Calculated properties

When MgCdZn₂Se₂S₂ (space group #5) (-2.25% equibiaxial strain in (001)) is calculated with PBEsol (remark: without LO-TO splitting), the highest zone-center phonon is 368 cm-1.
We ran r2SCAN on Ga₄BP₅ (space group #119) (remark: without LO-TO splitting) and found that its highest zone-center phonon is 638 cm-1.
When N (space group P63/mmc) (at 1 GPa) is calculated with PBEsol+D3(BJ) (remark: without LO-TO splitting), the highest zone-center phonon is 2373 cm-1. In experiments on N2 (Pa-3) at ambient pressure, the highest zone-centre phonon is 2328 cm⁻¹ (Raman).
When NaCl-type ScP is calculated with PBEsol (remark: without LO-TO splitting), the highest zone-center phonon is 321 cm-1.
When Mn₂Pb₃Se₂Te₃ (space group #160) is calculated with r2SCAN (remark: not the ground state; without LO-TO splitting), the highest zone-center phonon is 167 cm-1.
When the Hf-Zr-Al compound HfZrAl (space group #194) is calculated with BEEF-vdW (remark: without LO-TO splitting), the highest zone-center phonon is 296 cm-1.
When the Hf-Ta-Sn compound Hf₂TaSn (space group #63) is calculated with HSE06 (remark: without LO-TO splitting), the highest zone-center phonon is 200 cm-1.
When GeO2 (space group Ama2) is calculated with r2SCAN (remark: without LO-TO splitting), the highest zone-center phonon is 958 cm-1. In the lab, GeO2 (rutile, P42/mnm) shows a highest zone-centre phonon of 870 cm⁻¹ (single crystal, B2g, Raman).
When ScCuAl2 (space group P4/mmm) is calculated with LDA (remark: without LO-TO splitting), the highest zone-center phonon is 373 cm-1.
When CdAl2 (space group Fm-3m) is calculated with LDA (remark: without LO-TO splitting), the highest zone-center phonon is 216 cm-1.
We ran HSE06 on silver aluminum telluride (AgAlTe₂) (space group #115) (remark: without LO-TO splitting) and found that its highest zone-center phonon is 347 cm-1.
We ran vdW-DF2 on Mg₂Al₂Te₄Se (space group #164) (under uniaxial strain of +0.5% in the [1-100] direction) (remark: without LO-TO splitting) and found that its highest zone-center phonon is 368 cm-1.